Calculated properties

HSE06 hybrid DFT gives Sn2Cd2Sb3As (C2) (temperature: 300) (remark: without scattering by electrons) a phonon thermal conductivity in the direction of highest conductivity at room temperature from HSE06 Boltzmann transport calculations of 5.67 W m-1 K-1, an isotopically pure mean κL at room temperature (HSE06, BTE) of 5.47 W m-1 K-1, an a-axis lattice thermal conductivity at room temperature (BTE, HSE06) of 5.58 W m-1 K-1, a b-axis lattice thermal conductivity at room temperature (HSE06, phonon BTE) of 5.39 W m-1 K-1 and a HSE06 κph(300 K) along the crystallographic c axis from the Peierls–Boltzmann equation of 5.23 W m-1 K-1. HSE06 hybrid DFT predicts that ordered Mg0.25Zn0.75Se (I-42m) has a phonon thermal conductivity in the direction of highest conductivity at room temperature from HSE06 Boltzmann transport calculations of 12.95 W m-1 K-1. HSE06 hybrid DFT predicts that HfMgN2 (I4_1/amd) has a phonon thermal conductivity in the direction of highest conductivity at room temperature from HSE06 Boltzmann transport calculations of 16.17 W m-1 K-1. HSE06 hybrid DFT gives Ti2PbO6 (C2/m) a phonon thermal conductivity in the direction of highest conductivity at room temperature from HSE06 Boltzmann transport calculations of 6.84 W m-1 K-1. HSE06 hybrid DFT gives URh2O6 (P4_2/mnm) a phonon thermal conductivity in the direction of highest conductivity at room temperature from HSE06 Boltzmann transport calculations of 34.32 W m-1 K-1. HSE06 hybrid DFT predicts that MgZn4O5 (Cm) (temperature: 300) has a phonon thermal conductivity in the direction of highest conductivity at room temperature from HSE06 Boltzmann transport calculations of 32.66 W m-1 K-1, an isotopically pure mean κL at room temperature (HSE06, BTE) of 29.84 W m-1 K-1, a τ_4ph⁻¹/τ_tot⁻¹ for heat-carrying phonons at room temperature (HSE06, Boltzmann equation) of 7.6 %, a HSE06 BTE mean free path Λ50 at 50% thermal conductivity accumulation at room temperature of 189.2 nm, an a-axis lattice thermal conductivity at room temperature (BTE, HSE06) of 24.84 W m-1 K-1 and a b-axis lattice thermal conductivity at room temperature (HSE06, phonon BTE) of 32.66 W m-1 K-1. HSE06 hybrid DFT predicts that monazite-type lanthanum orthoarsenate (P2_1/c) has a phonon thermal conductivity in the direction of highest conductivity at room temperature from HSE06 Boltzmann transport calculations of 2.78 W m-1 K-1. HSE06 hybrid DFT predicts that SnMgCu2Te4 (I-42m) has a phonon thermal conductivity in the direction of highest conductivity at room temperature from HSE06 Boltzmann transport calculations of 5.79 W m-1 K-1 and an increase in lattice thermal conductivity on isotopic purification at room temperature (HSE06) of 1.6 %. HSE06 hybrid DFT predicts that InLuO3 (P6_3cm) has a phonon thermal conductivity in the direction of highest conductivity at room temperature from HSE06 Boltzmann transport calculations of 9.62 W m-1 K-1. HSE06 hybrid DFT predicts that rutile germanium(IV) oxide has a phonon thermal conductivity in the direction of highest conductivity at room temperature from HSE06 Boltzmann transport calculations of 62.70 W m-1 K-1. HSE06 hybrid DFT gives BeZnSi2N4 (I-4) a phonon thermal conductivity in the direction of highest conductivity at room temperature from HSE06 Boltzmann transport calculations of 62.18 W m-1 K-1. HSE06 hybrid DFT predicts that In3ScS6 (R3) (temperature: 300) has a phonon thermal conductivity in the direction of highest conductivity at room temperature from HSE06 Boltzmann transport calculations of 2.87 W m-1 K-1, an isotopically pure mean κL at room temperature (HSE06, BTE) of 2.58 W m-1 K-1, a τ_4ph⁻¹/τ_tot⁻¹ for heat-carrying phonons at room temperature (HSE06, Boltzmann equation) of 7.0 %, a HSE06 BTE mean free path Λ50 at 50% thermal conductivity accumulation at room temperature of 52.2 nm, an a-axis lattice thermal conductivity at room temperature (BTE, HSE06) of 2.43 W m-1 K-1 and a b-axis lattice thermal conductivity at room temperature (HSE06, phonon BTE) of 2.43 W m-1 K-1. HSE06 hybrid DFT gives zinc orthogermanate (Pnma) a phonon thermal conductivity in the direction of highest conductivity at room temperature from HSE06 Boltzmann transport calculations of 14.59 W m-1 K-1. HSE06 hybrid DFT gives SnGe2O6 (C2/c) (temperature: 300) a phonon thermal conductivity in the direction of highest conductivity at room temperature from HSE06 Boltzmann transport calculations of 5.02 W m-1 K-1, an isotopically pure mean κL at room temperature (HSE06, BTE) of 3.71 W m-1 K-1, a τ_4ph⁻¹/τ_tot⁻¹ for heat-carrying phonons at room temperature (HSE06, Boltzmann equation) of 34.9 %, a HSE06 BTE mean free path Λ50 at 50% thermal conductivity accumulation at room temperature of 17.9 nm, an a-axis lattice thermal conductivity at room temperature (BTE, HSE06) of 2.92 W m-1 K-1 and a b-axis lattice thermal conductivity at room temperature (HSE06, phonon BTE) of 3.39 W m-1 K-1. HSE06 hybrid DFT predicts that Li2SiS3 (Cmc21) has a phonon thermal conductivity in the direction of highest conductivity at room temperature from HSE06 Boltzmann transport calculations of 7.43 W m-1 K-1. HSE06 hybrid DFT predicts that InAg2BS4 (I-4) (temperature: 300) has a phonon thermal conductivity in the direction of highest conductivity at room temperature from HSE06 Boltzmann transport calculations of 0.84 W m-1 K-1, an isotopically pure mean κL at room temperature (HSE06, BTE) of 0.80 W m-1 K-1, a τ_4ph⁻¹/τ_tot⁻¹ for heat-carrying phonons at room temperature (HSE06, Boltzmann equation) of 29.2 %, a HSE06 BTE mean free path Λ50 at 50% thermal conductivity accumulation at room temperature of 10.7 nm, an a-axis lattice thermal conductivity at room temperature (BTE, HSE06) of 0.84 W m-1 K-1 and a b-axis lattice thermal conductivity at room temperature (HSE06, phonon BTE) of 0.84 W m-1 K-1. HSE06 hybrid DFT predicts that Zn2CdS3 (Cmc2_1) (temperature: 300) has a phonon thermal conductivity in the direction of highest conductivity at room temperature from HSE06 Boltzmann transport calculations of 13.67 W m-1 K-1, an isotopically pure mean κL at room temperature (HSE06, BTE) of 13.85 W m-1 K-1, a τ_4ph⁻¹/τ_tot⁻¹ for heat-carrying phonons at room temperature (HSE06, Boltzmann equation) of 17.0 %, a HSE06 BTE mean free path Λ50 at 50% thermal conductivity accumulation at room temperature of 285.4 nm, an a-axis lattice thermal conductivity at room temperature (BTE, HSE06) of 12.84 W m-1 K-1 and a b-axis lattice thermal conductivity at room temperature (HSE06, phonon BTE) of 13.35 W m-1 K-1. HSE06 hybrid DFT gives TiGeO4 (Cmmm) a phonon thermal conductivity in the direction of highest conductivity at room temperature from HSE06 Boltzmann transport calculations of 26.88 W m-1 K-1. HSE06 hybrid DFT gives RhZrSb (F-43m) a phonon thermal conductivity in the direction of highest conductivity at room temperature from HSE06 Boltzmann transport calculations of 22.26 W m-1 K-1. HSE06 hybrid DFT predicts that In4CdAs4Se (R3m) (temperature: 300) (remark: k-mesh untested) has a phonon thermal conductivity in the direction of highest conductivity at room temperature from HSE06 Boltzmann transport calculations of 11.92 W m-1 K-1, an isotopically pure mean κL at room temperature (HSE06, BTE) of 11.01 W m-1 K-1, an a-axis lattice thermal conductivity at room temperature (BTE, HSE06) of 11.92 W m-1 K-1, a b-axis lattice thermal conductivity at room temperature (HSE06, phonon BTE) of 11.92 W m-1 K-1 and a HSE06 κph(300 K) along the crystallographic c axis from the Peierls–Boltzmann equation of 8.95 W m-1 K-1. HSE06 hybrid DFT gives Al3AgAs2Te2 (P-4m2) (temperature: 300) a phonon thermal conductivity in the direction of highest conductivity at room temperature from HSE06 Boltzmann transport calculations of 4.33 W m-1 K-1, an isotopically pure mean κL at room temperature (HSE06, BTE) of 3.41 W m-1 K-1, a τ_4ph⁻¹/τ_tot⁻¹ for heat-carrying phonons at room temperature (HSE06, Boltzmann equation) of 19.3 %, a HSE06 BTE mean free path Λ50 at 50% thermal conductivity accumulation at room temperature of 22.1 nm, an a-axis lattice thermal conductivity at room temperature (BTE, HSE06) of 4.33 W m-1 K-1 and a b-axis lattice thermal conductivity at room temperature (HSE06, phonon BTE) of 4.33 W m-1 K-1. HSE06 hybrid DFT predicts that GaPtNaO4 (Imma) has a phonon thermal conductivity in the direction of highest conductivity at room temperature from HSE06 Boltzmann transport calculations of 27.86 W m-1 K-1. HSE06+D3 predicts that Sb2AsS2 (C2/m) (temperature: 300) has a phonon thermal conductivity in the direction of highest conductivity at room temperature from HSE06 Boltzmann transport calculations of 2.68 W m-1 K-1, an isotopically pure mean κL at room temperature (HSE06, BTE) of 1.41 W m-1 K-1, a τ_4ph⁻¹/τ_tot⁻¹ for heat-carrying phonons at room temperature (HSE06, Boltzmann equation) of 26.0 %, a HSE06 BTE mean free path Λ50 at 50% thermal conductivity accumulation at room temperature of 8.4 nm, an a-axis lattice thermal conductivity at room temperature (BTE, HSE06) of 0.75 W m-1 K-1 and a b-axis lattice thermal conductivity at room temperature (HSE06, phonon BTE) of 2.68 W m-1 K-1. HSE06 hybrid DFT predicts that InMgAgSe3 (Cm) has a phonon thermal conductivity in the direction of highest conductivity at room temperature from HSE06 Boltzmann transport calculations of 2.24 W m-1 K-1. HSE06 hybrid DFT predicts that chalcopyrite CuGaTe2 (I-42d) (temperature: 300) has a phonon thermal conductivity in the direction of highest conductivity at room temperature from HSE06 Boltzmann transport calculations of 10.25 W m-1 K-1, an isotopically pure mean κL at room temperature (HSE06, BTE) of 10.05 W m-1 K-1, a τ_4ph⁻¹/τ_tot⁻¹ for heat-carrying phonons at room temperature (HSE06, Boltzmann equation) of 15.4 %, a HSE06 BTE mean free path Λ50 at 50% thermal conductivity accumulation at room temperature of 160.2 nm, an a-axis lattice thermal conductivity at room temperature (BTE, HSE06) of 9.69 W m-1 K-1 and a b-axis lattice thermal conductivity at room temperature (HSE06, phonon BTE) of 9.69 W m-1 K-1. Experiment gives it a thermal conductivity of 7.4 W/(m K) (300 K). HSE06 hybrid DFT predicts that GaGeSbO6 (P4_2nm) has a phonon thermal conductivity in the direction of highest conductivity at room temperature from HSE06 Boltzmann transport calculations of 30.77 W m-1 K-1. HSE06 hybrid DFT gives RbInO2 (R-3m) (temperature: 300) a phonon thermal conductivity in the direction of highest conductivity at room temperature from HSE06 Boltzmann transport calculations of 8.59 W m-1 K-1, an isotopically pure mean κL at room temperature (HSE06, BTE) of 7.56 W m-1 K-1, a τ_4ph⁻¹/τ_tot⁻¹ for heat-carrying phonons at room temperature (HSE06, Boltzmann equation) of 11.5 %, a HSE06 BTE mean free path Λ50 at 50% thermal conductivity accumulation at room temperature of 17.1 nm, an a-axis lattice thermal conductivity at room temperature (BTE, HSE06) of 8.59 W m-1 K-1 and a b-axis lattice thermal conductivity at room temperature (HSE06, phonon BTE) of 8.59 W m-1 K-1. HSE06 hybrid DFT gives LiBeAs (P4/nmm) a phonon thermal conductivity in the direction of highest conductivity at room temperature from HSE06 Boltzmann transport calculations of 10.56 W m-1 K-1. HSE06 hybrid DFT predicts that huntite-type lanthanum scandium borate (temperature: 300) has a phonon thermal conductivity in the direction of highest conductivity at room temperature from HSE06 Boltzmann transport calculations of 3.58 W m-1 K-1, an isotopically pure mean κL at room temperature (HSE06, BTE) of 3.53 W m-1 K-1, a τ_4ph⁻¹/τ_tot⁻¹ for heat-carrying phonons at room temperature (HSE06, Boltzmann equation) of 24.1 %, a HSE06 BTE mean free path Λ50 at 50% thermal conductivity accumulation at room temperature of 7.4 nm, an a-axis lattice thermal conductivity at room temperature (BTE, HSE06) of 3.43 W m-1 K-1 and a b-axis lattice thermal conductivity at room temperature (HSE06, phonon BTE) of 3.43 W m-1 K-1. As measured, LaSc3(BO3)4 (monoclinic, C2/c) has a thermal conductivity of 3.2 W/(m K) (single crystal, 300 K, undoped). HSE06 hybrid DFT predicts that UKO3 (Pm-3m) (temperature: 300) (remark: without scattering by spins) has a phonon thermal conductivity in the direction of highest conductivity at room temperature from HSE06 Boltzmann transport calculations of 6.55 W m-1 K-1, an isotopically pure mean κL at room temperature (HSE06, BTE) of 6.56 W m-1 K-1, an a-axis lattice thermal conductivity at room temperature (BTE, HSE06) of 6.55 W m-1 K-1, a b-axis lattice thermal conductivity at room temperature (HSE06, phonon BTE) of 6.55 W m-1 K-1 and a HSE06 κph(300 K) along the crystallographic c axis from the Peierls–Boltzmann equation of 6.55 W m-1 K-1. HSE06 hybrid DFT gives sphalerite (zinc monosulfide) a phonon thermal conductivity in the direction of highest conductivity at room temperature from HSE06 Boltzmann transport calculations of 35.36 W m-1 K-1. HSE06 hybrid DFT predicts that Ga4GeSb2Te (I-4) (temperature: 300, grain: 20) has a phonon thermal conductivity in the direction of highest conductivity at room temperature from HSE06 Boltzmann transport calculations of 13.56 W m-1 K-1, an isotopically pure mean κL at room temperature (HSE06, BTE) of 13.26 W m-1 K-1, a τ_4ph⁻¹/τ_tot⁻¹ for heat-carrying phonons at room temperature (HSE06, Boltzmann equation) of 9.4 %, a HSE06 BTE mean free path Λ50 at 50% thermal conductivity accumulation at room temperature of 131.7 nm, an a-axis lattice thermal conductivity at room temperature (BTE, HSE06) of 13.56 W m-1 K-1 and a b-axis lattice thermal conductivity at room temperature (HSE06, phonon BTE) of 13.56 W m-1 K-1.